- scandium tin carbide Sc₇Sn₃C₂ (space group Cmmm, orthorhombic): r2SCAN atomic volume 19.4 Å3/atom
- intermetallic Co₃Ga₄ (space group R3̄m, rhombohedral): r2SCAN atomic volume 12.8 Å3/atom
- copper chromium telluride Cu₃Cr₄Te₈ (space group Imm2, orthorhombic): r2SCAN atomic volume 24.3 Å3/atom
- L12 ScPt3 (space group Pm-3m): r2SCAN atomic volume 15.7 Å3/atom [experiment: volume = 15.50 Å³/atom (diffraction)]
- intermetallic LaNiPdAl (space group P6₃mc, hexagonal): r2SCAN atomic volume 19.7 Å3/atom
- hafnium nickel silicide Hf₂NiSi₃ (space group Fmmm, orthorhombic): r2SCAN atomic volume 15.4 Å3/atom
- titanium silicide Ti₅Si (space group R32, rhombohedral): r2SCAN atomic volume 16.2 Å3/atom
- Rb2SrNpTe4 (space group P2/m): r2SCAN+rVV10 atomic volume 39.5 Å3/atom